Simulation summary

Formula; Space group; Case; Functional; Remark; Result; lab value
Mo3Al2Si4; C2; -; PBEsol; -; bulk resistivity at room temperature 53.8 micro-ohm cm; -
P2Se5; Fdd2; -; HSE06; -; calculated direct gap Eg,dir 2.791 eV; -
Mn5Fe3; R32, rhombohedral; -; SevenNet-l3i5 (machine-learned potential); -; V/N 11.0 Å^3/atom; -
Hf3TiN4Br4; Pm, monoclinic; -; MACE-MPA-0+D3(BJ) (machine-learned potential); -; heat of formation -1.85 eV/atom; -
Ti3Se; Cmcm, orthorhombic; -; r²SCAN; -; "mass per unit volume 5.674 g/cc; avg. NN distance rNN 2.589 Å; a 3.410 Å; lattice constant b 9.534 Å; length of lattice vector c 8.014 Å; mean bond length between the Se site and its 9 nearest neighbours 2.623 Å"; -
Li2GaF5; P4/mmm, tetragonal; -; HSE06; -; calculated band-gap energy 7.31 eV; -
Sr2Al2Si2P3N3; P1; -; vdW-DF2; -; heat of formation -1.04 eV/atom; -
C40 CrSi2; P6222; -; r²SCAN; without LO-TO splitting; highest phonon wavenumber at q = 0 (without LO–TO splitting) 491 1/cm; highest zone-centre phonon = 456 cm⁻¹ (single crystal, 295 K, circularly polarised Raman)
ramsdellite titania; Pnma, orthorhombic; P = 5 GPa; PBEsol; without LO-TO splitting; highest phonon wavenumber at q = 0 (without LO–TO splitting) 875 1/cm; TiO2 (rutile, P42/mnm) at ambient pressure: highest zone-centre phonon = 826 cm⁻¹ (single crystal, B2g mode)
PdHgS2; P3m1, trigonal; -; PBEsol+DMFT; -; calculated band-gap energy 0.00 eV; -
MgGaAlO4; R3m, rhombohedral; cell parameters taken from MgInAlO4; evGW@r²SCAN; -; calculated direct gap Eg,dir 4.984 eV; -
Ag2BiAsO6; C2, monoclinic; uniaxial strain ε = +2.4% along [100]; r²SCAN; -; "a 5.507 Å; lattice constant b 9.049 Å; length of lattice vector c 6.219 Å; mass per unit volume 7.179 g/cc; avg. NN distance rNN 1.974 Å; shortest Bi nearest-neighbour distance 2.114 Å"; -
Cs2VF4; I4/mmm; -; LDA; -; largest local magnetic moment (spin contribution) 2.580 Bohr magnetons; -
Ga2NAs; P3m1, trigonal; -; SevenNet-0 (machine-learned potential); -; V/N 17.8 Å^3/atom; -
Ta3C2; R-3c, rhombohedral; -; r²SCAN; -; heat of formation -0.69 eV/atom; -
IrNiIn4; P4/mmm, tetragonal; -; OFR2; -; V/N 20.2 Å^3/atom; -
Cs2Cd2SnTe4; C2/m, monoclinic; -; HSE06; -; calculated band-gap energy 1.49 eV; -
In2SnTe5; P1, triclinic; -; r²SCAN; without LO-TO splitting; highest phonon wavenumber at q = 0 (without LO–TO splitting) 183 1/cm; -
RaTiO3; Pm-3m; on the lattice of RaHfO3; LDA; without LO-TO splitting; highest phonon wavenumber at q = 0 (without LO–TO splitting) 406 1/cm; -
GaAlB2N4; R3m, rhombohedral; under biaxial strain of -0.5% in the (0001) plane; DSH; -; calculated band-gap energy 4.76 eV; -
RbHgBiBr5Cl; P1, triclinic; -; PBEsol; -; CBM effective mass 0.75 m₀; -
In2AlNAs2; P3m1; -; HSEsol; -; calculated band-gap energy 0.00 eV; -
ScIn2AlN4; Cmmm, orthorhombic; -; WC; -; calculated direct gap Eg,dir 0.987 eV; -
Li2BaSnTe2Se2; Fmm2, orthorhombic; -; r²SCAN; -; static εr 11.0; -
Li2AcBSe2S2; Fmm2; -; r²SCAN; -; static εr 11.3; -
InB4N5; Imm2, orthorhombic; -; PBEsol; -; V/N 7.3 Å^3/atom; -
K2WO2F4; C2/m, monoclinic; -; r²SCAN+D3(BJ); -; heat of formation -2.77 eV/atom; -
Ru3CuAl2; P4/mmm, tetragonal; -; HSEsol+SOC; -; calculated band-gap energy 0.00 eV; -
Ba4H4At3Br; I4mm, tetragonal; -; r²SCAN+SOC; -; V/N 30.2 Å^3/atom; -
Hf2N2Te; Immm, orthorhombic; -; PBEsol; -; frequency of the lowest Γ-point optical mode (negative values denote imaginary frequencies) 29.32 1/cm; -
BaNiO2; Cmcm, orthorhombic; -; rigid-ion Morse (force field); "doubtful: it relaxed to a cell whose proportions differ from the given one's by over 8%; without LO-TO splitting"; highest phonon wavenumber at q = 0 (without LO–TO splitting) 620 1/cm; -
Ru2Rh2Co; Immm, orthorhombic; -; r²SCAN; -; "electronic DOS in a window of about ±0.2 eV centered on the Fermi energy 1.031 states/eV per atom; spin polarization P close to the Fermi level -7.13 %; largest local magnetic moment (spin contribution) 1.724 Bohr magnetons"; -